DFT results

* KMgTlSb2 (I-4m2): HSEsol calculated band gap 0.00 eV
* Rb2K4Te3 (I4/mmm): DFT-HSE06 calculated band gap 2.81 eV
* SbAs3Te6 (Pm): r2SCAN+D3 calculated band gap 0.30 eV
* (Br2)(NH3)2 (R-3m): rev-vdW-DF2 calculated band gap 2.27 eV
* lithium nitride (R3m): DFT-HSE06 calculated band gap 2.82 eV [lab value: Li3N (hexagonal alpha-Li3N, P6/mmm): band gap 2.18 eV (single crystal, optical measurement)]
* Ba2SrCl6 (P-62m): DFT-HSE06 calculated band gap 5.65 eV
* Mg2PoTe (I-42d): r2SCAN+rVV10 calculated band gap 2.36 eV
* ordered Hf0.5Ti0.5O2 (C2/m): DFT-HSE06 calculated band gap 4.35 eV [lab value: Hf0.5Ti0.5O2 (orthorhombic, Pbcn): optical gap 3.42 eV (film, as deposited, indirect allowed transition, XPS Hf:Ti 0.48:0.52, optical absorption)]
* SrHf(BO3)2 (P21/m): DD-r2SCANH with spin-orbit coupling calculated band gap 7.43 eV
* Sr2As2O3Se2 (C2/c), start: r²SCAN: GW (G0W0 from r2SCAN) calculated band gap 3.85 eV
* potassium tetrabromoplatinate(II) (P4/mmm): DFT-HSE06 calculated band gap 2.81 eV
* Rb2(N3)I (P4/mbm): DFT-HSE06 calculated band gap 5.26 eV
* Cs2GeTe3 (C2/m): DFT-HSE06 calculated band gap 1.33 eV
* Li2CrTiO4 (Imma): r2SCAN+rVV10 calculated band gap 0.00 eV
* LiMnO2 (Pmmn): r2SCANh calculated band gap 2.76 eV
* Bi3Al2Te3I2Br7 (Cm), no spin: r2SCAN+D4 calculated band gap 1.78 eV
* layered LiVO2: r2SCANh calculated band gap 1.70 eV
* BaSrSbCl (Pnma): DFT-HSE06 calculated band gap 1.12 eV
* ordered AgI0.5Br0.5 (Pmmm): r2SCAN+rVV10 calculated band gap 1.24 eV
* KTaWO6 (P41): DFT-r2SCAN calculated band gap 3.80 eV
* KAg3S2 (P-3m1): DFT-HSE06 calculated band gap 2.44 eV
* Cr3P3N8 (R-3m): DFT-PBE calculated band gap 0.00 eV
* LuAgF4 (P-1): DFT-HSE06 calculated band gap 4.39 eV
* Pd2S3Cl (C2/m): DFT-HSE06 calculated band gap 1.15 eV